ScTaO4 [P21], +1.5% shear strain between [100] and [010] by DFT (LDA) => calculated band gap 3.1 eV
Ga₅P₃As₂ [C2] by HSE06@PBE => calculated band gap 2.1 eV; vs expt.: GaAs0.4P0.6 (alloy, F-43m): band gap = 2.1 eV (300 K)